Simulation summary

r²SCAN gives NaLuO2 (R-3m) an average volume per atom of 13.1 A^3/atom.
r²SCAN predicts that MgCo2Ge2 (I4/mmm) has a heat of formation of -0.09 eV atom⁻¹.
r²SCAN+rVV10 gives ZrSiSe (P4/nmm) a mass per unit volume of 5.91 g/cc, an energy relative to competing phases of -110 meV atom⁻¹, an atomization energy per atom of 5.74 eV atom⁻¹ and a N(EF) of 0.09 per eV per atom. Measurements on it find a density of 5.98 g/cm³ (tetragonal, X-ray density).
r²SCAN+D4 gives the (100) surface of Cu3TaTe4 (P-43m) a specific surface energy of 0.52 J/m2.
r²SCAN+rVV10 predicts that Cu2ZnSiS4 (Pnma) has an average volume per atom of 18.1 A^3/atom. Measurements on Cu2ZnSiS4 (Pmn21) find a volume of 18.26 Å³/atom (296 K, diffraction).
r²SCAN gives HfCd (P4/nmm) a net magnetic moment μ of 0.00 μ_B/atom.
HSE06 predicts that Cs2HfS3 (Cmcm) has an average volume per atom of 34.0 A^3/atom.
r²SCAN+rVV10 gives PbHfSe3 (Pnma) a heat of formation of -1.18 eV atom⁻¹.
r²SCAN gives Na2Al2O(BO3)2 (P-31c) a heat of formation of -2.77 eV atom⁻¹.
r²SCAN predicts that NdLuNi2C4 (Amm2) (remark: 4f moments left out) has a net magnetic moment μ of 0.00 μ_B/atom.
HSE06 with PBEsol spin-orbit shift predicts that MoSe2, doped with 10^16.77 cm⁻³ Nb, grown at 440 °C with anion share 0 has an acceptor level measured from the valence-band edge of 0.151 eV.
r²SCAN gives AgCuHgI4 (I-4) a heat of formation of -0.31 eV atom⁻¹.
r²SCAN gives Tb2W2Si2C (I4/mmm) (remark: 4f moments left out) a largest atomic magnetic moment of 0.05 μ_B, a Js of 0.04 T and a magnitude of the spin polarization at the Fermi level of 11 %.
r²SCAN predicts that a N_{O} center in RbDyO2 (R-3m) has a HR factor of the defect of 22.5 and an emission FWHM at room temperature of 0.56 eV.
r²SCAN gives the (0001) surface of AcPtSi (P63/mmc) a specific surface energy of 1.37 J/m2.
r²SCAN predicts that LaPt4B4 (P4_2/n) has an average volume per atom of 13.8 A^3/atom.
r²SCAN+rVV10 gives α-AuSe (C2/m) an average volume per atom of 23.5 A^3/atom. When AuSe (C2/m) is measured, the volume is 23.11 Å³/atom (diffraction).
GGA-PBE predicts that the (100) facet of Hf3Os (Pm-3m) has a specific surface energy of 1.65 J/m2.
GGA-PBE predicts that a surface of H2N–Si(NH)–Si–PH2 dimers at a strain of −1.9% has an E_strain + E_steric of 1.07 eV per dimer and an ionization potential of 3.76 eV.
r²SCAN predicts that Ge6XeO12 (I-43m) has an average volume per atom of 18.9 A^3/atom.
PBEsol gives Si: silicon with 1 As and 1 B added, and 3 Si removed, structure 8d7556 an E_rel (start = 0) of -0.31 eV.
GGA-PBEsol predicts that Cs2Zn3S4 (Ibam) has a net magnetic moment μ of 0.00 μ_B/atom.
HSE06 predicts that LaCuS2 (P2_1/c) has a calculated minimum direct energy gap of 2.19 eV.
r²SCAN+rVV10 predicts that BaZnBr4 (P2_12_12_1) has a heat of formation of -1.77 eV atom⁻¹.
r²SCAN gives TiNiP (Pnma) an average volume per atom of 12.3 A^3/atom.
r²SCAN gives hexagonal perovskite Ba5Nb4O15 a weighted surface energy of the Wulff shape of 0.86 J/m2, a largest {hkl} Wulff area fraction of 27 %, a flatness of the crystal's equilibrium form of 1.34, a particle elongation (Gibbs–Wulff construction) of 1, a degree of sphericity of the equilibrium crystal habit of 0.93 and a 5 nm particle formation energy of -3.110 eV atom⁻¹.
HSE06 momentum matrix elements and transition energies predicts that the C center in Al10Ga26N36 has a radiative capture coefficient Cn of 0.536 10⁻¹³ cm³/s.
the study of doping limits (r²SCAN, against HSE06's band edges) gives LiRhSe2 (P-3m1) a p-type doping limit relative to the valence band maximum of -0.68 eV and an E_CBM − E_pin for n-type doping of 0.41 eV.
r²SCAN gives ZrTiSb (I4/mmm) a mass per unit volume of 7.01 g/cc.
r²SCAN predicts that potassium yttrium tetrafluoride (P4/mmm) has an energy relative to competing phases of 23 meV atom⁻¹.
GGA-PBE gives Nb2Ni3Pt10 (C2/m) a net magnetic moment μ of 0.00 μ_B/atom.
PBEsol predicts that Ge: germanium with 1 As added and 2 Ge removed, in charge state +1, structure f0e230 has an E_rel (start = 0) of 0.00 eV.